isolated slab with 6 metal-atom layers built from bulk ferroelectric Pca21 Hf0.5Zr0.5O2 in the (100) orientation, polar axis c, Hf and Zr in alternate planes, 1×2 cell, bare, doped with 1 Sr for Hf and 1 O vacancy per 51 Å² cell, dopants in the second cation layer at the face with the lower vacuum level before doping
functional: one-shot HSE06 on r²SCAN+rVV10 orbitals and geometries
remark: not checked against measurements; includes a lasting rearrangement of the host
solution energy (taking up rock-salt SrO and giving off monoclinic HfO2): 0.476 eV per Sr

amorphous InGaZnO4, Ga atom (bonded to 4 O at 1.81 to 1.87 Å) (the lower in coupling of 2 such), melt-quench model no. 4, without defects
functional: r²SCAN
remark: such values missed their lab check; a learned potential made the glass
quadrupole coupling C_Q of ⁷¹Ga: -12.4 MHz
field-gradient asymmetry η: 0.58

Cu3Al in Pmmn, (100) top surface, current in that plane and perpendicular to [001], single crystal with fully diffuse surfaces, with the a axis shorter than b
functional: r²SCAN + a Boltzmann size-effect model
remark: not checked against measurements; its bulk resistivity comes from a calculation that missed its lab check
thin-film resistivity at 295 K (5 nm thick): 14.9 μΩ cm
thin-film resistivity at 295 K (10 nm thick): 10.3 μΩ cm
thin-film resistivity at 295 K (20 nm thick): 7.82 μΩ cm

gas-phase dissociative electron attachment e⁻ + BH(NEt2) → BH⁻ + NEt2
functional: PBE0-D3(BJ)//ωB97X-D3(BJ)
remark: not checked against measurements
thermochemical threshold energy at 0 K: 4.45 eV

third intermediate in the aqueous cleavage of the Si-N bond of Si(NH2)(OH)2-NHSiH3 (a cluster model of silicon nitride) by HF2⁻, 3 further explicit waters, etchant at 1 mol/L, associative path; at this point: adduct
functional: ωB97M-V/SMD//B3LYP-D4
Si-N Wiberg bond order (bond to the leaving group): 0.41
intrinsic atomic orbital charge on the central Si: 1.85 e
intrinsic atomic orbital charge on the leaving N: -0.95 e
Si-F Wiberg bond order (new bond): 0.56

Cu3Au-type HfIr3
functional: RPBE
lattice constant a: 3.9875 Å
expt.: a = 3.926 Å (diffraction)

polar Pca2₁ Hf0.75Zr0.25O2 containing Al on 12.5% of cation sites together with compensating O-site vacancies on 3.12% of O sites, zero stress, single Hf21Zr7Al4O62 SQS, single domain, axis 1 ∥ long axis, axis 3 ∥ P (fluorite reference)
functional: r²SCAN
remark: not checked against measurements
elastic constant C44: 80 GPa
elastic constant C55: 31 GPa
elastic constant C66: 83 GPa

nitrided 4H-SiC/SiO2 stack with (0001) and (000-1) interfaces, Si atom (bonded to 3 O at 1.63 to 1.64 Å and 1 N at 1.75 Å; 2.5 Å into the amorphous SiO2 from the interface at the Si face (0001) of 4H-SiC) in a stack
functional: r²SCAN ΔSCF on HSE06 geometries
remark: atoms' shifts narrowly missed their lab check; one small model of the interface; the frozen core made Si's shifts 12% too large in test molecules; includes this model's interface dipole
core-level Si 2p binding-energy shift (relative to the mean line inside the 4H-SiC): 2.25 eV

hexagonal Pd2Si
functional: r²SCAN+SOC
remark: not checked against measurements
ballistic conductance per area (across the (0001) plane): 0.480 ×10¹⁵ S/m²
ballistic conductance per area (across the (10-10) plane): 0.356 ×10¹⁵ S/m²
ballistic conductance per area (across the (11-20) plane): 0.364 ×10¹⁵ S/m²
ballistic conductance per area (across the (10-11) plane): 0.442 ×10¹⁵ S/m²
ballistic conductance per area (mean over all planes): 0.399 ×10¹⁵ S/m²

an adlayer of chd on Rh(211), 1.78 nm² cell, chd: 1,3-cyclohexadiene
functional: rev-vdW-DF2
remark: lies above a mixture of thinner and denser layers in rev-vdW-DF2
work function (2.8 per nm²): 3.67 eV
mean Bader charge per adsorbate (2.8 per nm²): -0.20 e

the aqueous cleavage of the Si-O bond of Si(OSiH3)2(OH)-OH (a cluster model of SiO2) by HF, 3 further explicit waters, etchant at 1 mol/L, associative path
functional: ωB97M-V/C-PCM//B3LYP-D4
remark: this method missed its lab check
Gibbs energy of the product complex relative to the separated reactants (25 °C): 7.0 kJ/mol

a-Ga-Zn-O (cation ratio Ga:Zn = 1:5), O atom (bonded to 4 Zn; 3.04 Å from the defect) at an O vacancy holding one H (charge +1; as H on metal; the missing O was bonded to 1 Ga and 3 Zn; nearest metals Zn at 1.5 Å, Zn at 2.1 Å, Zn at 2.1 Å, Ga at 2.4 Å and Zn at 3.4 Å)
functional: r²SCAN
remark: not checked against measurements; a learned potential made the glass; without the cell's charged background, about 0.2 eV higher per unit of positive charge; with the core hole its sign may differ
initial-state O 1s binding-energy shift (relative to its element's mean in the defect-free film): 0.08 eV
initial-state O 1s binding-energy shift (relative to the same atom without the defect): 0.12 eV

NdInO3 with the ilmenite structure, at zero stress
functional: r²SCAN+rVV10
remark: not checked against measurements; the ilmenite-type cell's phonons weren't tested
energy relative to the perovskite phase: 488.5 meV per formula unit

the gas-phase reaction Al(CH3CH(CH2)CH3)2(acac) → Al(CH3C(O)CHC(CH2)O)(CH3CH(CH2)CH3) + CH3CH(CH3)CH3, acac: acetylacetonate
functional: transition-state theory on PBE0-D3(BJ) with Lindemann falloff
remark: the same calculation in ωB97M-V missed its lab check on main-group rates
log10 of the rate constant in s⁻¹ (300 °C, in 100 Pa of N2): -7.0

amorphous In-Ga-Zn-O (In:Ga:Zn = 4:2:3), O atom (neighbours In at 2.05 Å (which has 4 O), In at 2.07 Å (6 O), In at 2.10 Å (5 O); 2.6 Å from the defect) at an O vacancy (charge 0; the missing O was bonded to 1 In, 1 Ga and 1 Zn; nearest metals Ga at 1.5 Å, Zn at 1.6 Å, In at 2.1 Å, In at 3.2 Å and In at 3.4 Å)
functional: r²SCAN
remark: such values missed their lab check; a learned potential made the glass
quadrupole coupling C_Q of ¹⁷O: 4.69 MHz
field-gradient asymmetry η: 0.12

gaseous RuI(CO), name: carbonyliodoruthenium
functional: ωB97X-D3(BJ)
remark: a ground state's spin is unsure
harmonic wavenumber (mode 1 of 6 in ascending order): 14 cm-1
harmonic wavenumber (mode 2 of 6 in ascending order): 216 cm-1
harmonic wavenumber (mode 3 of 6 in ascending order): 376 cm-1
harmonic wavenumber (mode 4 of 6 in ascending order): 379 cm-1
harmonic wavenumber (mode 5 of 6 in ascending order): 453 cm-1
harmonic wavenumber (mode 6 of 6 in ascending order): 2147 cm-1

gaseous SbCl3(NH3), name: amminetrichloroantimony
functional: ωB97M-V without VV10//ωB97X-D3(BJ)
remark: not checked against measurements
mean static electronic polarizability: 14.9 Å³

GeCl4/Ge(100)-p(2×2), clean surface with buckled dimers, coverage 0.78 per nm², reacted: split into GeCl2 (on Ge) and 2 × Cl (on Ge), 2 Ge-Cl bonds opened
functional: HSE06-D3//r²SCAN+rVV10
remark: the same calculation in r2SCAN+rVV10 missed its lab check; other products may be lower
reactive adsorption energy from the gas (negative if exothermic): -3.26 eV

second intermediate in the aqueous cleavage of the Si-N bond of Si(NH2)2-NH in the ring Si(NH2)2NH(SiH2NH)2 (a cluster model of silicon nitride) by acid hydrolysis with H3O⁺, 3 further explicit waters, etchant at 1 mol/L, associative path; at this point: adduct
functional: B3LYP-D4/C-PCM
Si-N distance (bond to the leaving group): 1.760 Å
Si-O distance (new bond): 1.685 Å
angle between the new bond and the bond to the leaving group: 120 degrees

reaction RuO(Cp)* → Ru(Cp)* + O* on Ru(10-11)
functional: rev-vdW-DF2
remark: this method puts whole depositions too far uphill
reaction energy (each species adsorbed separately): -0.54 eV

monoclinic Ga2O3, C–N defect pair (C_O–N_O), lowest formation energy configuration for each q
functional: r²SCAN
remark: not checked against measurements
relaxation volume (charge +1, Fermi level at the valence band top): 6.1 Å³
relaxation volume (charge +1, Fermi level at the conduction band bottom): 13.3 Å³
slope of the formation energy with tensile biaxial strain in the (001) plane (charge +1, Fermi level at the valence band top): -54 meV/%
slope of the formation energy with tensile strain under uniaxial stress along [100] (charge +1, Fermi level at the valence band top): 45 meV/%

O at an interstitial site in amorphous Ga-Zn oxide (Ga:Zn = 5:1 at. ratio), E_F = E_CBM, μ_O = ½E(O2), peroxide site, bond lengths at q = 0: O(1)–Ga 1.88 Å, O(1)–Zn 2.33 Å, O(2)–Ga 1.96 Å, O(2)–Zn 2.05 Å
functional: HSE
remark: a learned potential made the glass; not checked against measurements, and a related check on crystals missed; a single hole may be bound too weakly; one site in one model
formation energy (charge -1): 0.60 eV

monoclinic HfO2 in P21/c, interstitial Ta, net spin 1 μB at charge -2 and 0 μB at charge -3
functional: DD-r²SCAN
remark: one charge is never the lowest (negative U); such values missed their lab check
relaxation energy (charge -2, from the geometry of charge -3): 0.71 eV
Huang Rhys factor (charge -2, from the geometry of charge -3): 30
effective phonon energy (charge -2, along the -2/-3 configuration coordinate): 16 meV
relaxation energy (charge -3, from the geometry of charge -2): 0.96 eV
Huang Rhys factor (charge -3, from the geometry of charge -2): 44
effective phonon energy (charge -3, along the -2/-3 configuration coordinate): 17 meV

F* + H2* → H* + HF* on Ir(211)
functional: RPBE//rev-vdW-DF2
remark: not checked against measurements
reaction energy (each species adsorbed separately): -0.58 eV

clean W(110) surface, reaction HfCp(NMe2)3 → C11H22HfN3* + H* (by C-H scission; HfCp(NMe2)3 = (cyclopentadienyl)tris(dimethylamido)hafnium) at a full inhibitor layer of pyrrole (bound by pyrrole → C4H4N* + ½ H2; 4.7 per nm²), 1.48 nm² periodic slab, gas held at 10 Pa
functional: transition-state theory on optB88-vdW//r²SCAN+rVV10
remark: not checked against measurements; with estimated vibrations
log10 of the rate constant of the reaction from the adsorbed state in s⁻¹ (250 °C): -8.9

bare Cu(111), reaction RuO4 → RuO3* + O* at a full inhibitor layer of benzotriazole (bound by benzotriazole → C6H4N3* + ½ H2; 4.7 per nm²), 1.48 nm² cell
functional: rev-vdW-DF2//r²SCAN+rVV10
remark: not checked against measurements; the inhibitors move aside, over an unknown barrier
reaction energy (from the separated reactants to the adsorbed products): -0.91 eV

the aqueous cleavage of the Si-N bond of Si(NHSiH3)2(OH)-NHSiH3 (a cluster model of silicon nitride) by NH2O⁻, 3 further explicit waters, etchant at 1 mol/L, associative path
functional: PBE0-D3(BJ)/SMD//B3LYP-D4
remark: this method missed its lab check; ωB97M-V's Si-N barriers are far below those from measured etch rates
Gibbs energy barrier at 25 °C (largest rise from the reactants or any minimum reached first): 59.2 kJ/mol
log10 of the Eyring rate per bond in s⁻¹ (25 °C, 1 mol/L of etchant): 2.4

N at the Σ3 (112) coherent twin (symmetric tilt about [1-10]) in bcc Mo, interstitial segregant, 8.22 atoms/nm² of boundary
functional: LAK + Landauer transport
remark: the same calculation in r2SCAN missed its lab check on pure metals' clean boundaries
specific resistance added to the clean boundary's: 0.459 fΩ m²
specific resistance: 1.13 fΩ m²
mean electron reflection probability: 56.4 %
Landauer conductance per area: 0.5012 ×10¹⁵ S/m²

Ca-substituted perovskite SrZrO3 (4 Ca on Sr sites per 8 formula units), one quasi-random cell, stress-free, space group Pm, pseudocubic axes a ≤ b ≤ c, single domain at 0 K and fixed strain
functional: DFT-LDA
remark: not checked against measurements; the perovskite cell's tilts and polarity may come from its cation order; the cell is polar, so this may be a frozen ferroelectric's response
permittivity between fields of ±1 MV/cm (along a): 45.3
polarization induced by 1 MV/cm (along a): 3.93 μC/cm²
energy density stored at 1 MV/cm (along a): 1.96 J/cm³

gas-phase reaction Al(CH3CH2CH2CH2)(CH3)2 → AlH(CH3)2 + CH3CH2CHCH2
functional: r²SCAN+rVV10//PBE0-D3(BJ)
remark: the same calculation in ωB97M-V missed its lab check on main-group barriers; the saddle lies below the separated products
activation enthalpy at 298 K (one step): 100.8 kJ/mol

Pt in Fm-3m, no. 225, Ni solute atom at an Pt lattice site, coherent TB on (111),
functional: r²SCAN
remark: this method missed its lab check
change in the fault energy per 1% of sites (estimated for a dilute random solution): -1.0 mJ/m²

SiO on CsCl-type RuSi(110) terminated by both Ru and Si
functional: r²SCAN+rVV10//rev-vdW-DF2
remark: the same calculation in rev-vdW-DF2 missed its lab check; a pose that displaces a surface atom is lower
adsorption energy (negative if bound): -2.31 eV
formation energy (against H2O(g), SiH4(g) and H2(g)): -0.56 eV